Benchmark for B1 ThAs

Lattice constant a: lab: 5.97 Å (rock-salt); 5.978 Å (NaCl type); 5.972 Å (NaCl type) | calculated: r²SCAN 6.013 Å
Volume: lab: 26.62 Å³/atom (diffraction) | calculated: PET-MAD-S 1.6 (machine-learned potential) 27.24 Å³/atom; GGA-PBEsol 26.26 Å³/atom; r²SCAN+rVV10 26.9 Å³/atom; LDA 25.83 Å³/atom; r²SCAN 27.16 Å³/atom; SCAN 26.87 Å³/atom; GGA-PBE 27.14 Å³/atom; rev-vdW-DF2 26.87 Å³/atom
Bulk modulus: lab: 118 GPa (high-pressure X-ray diffraction) | calculated: LDA 114 GPa; r²SCAN+rVV10 109 GPa; r²SCAN 106 GPa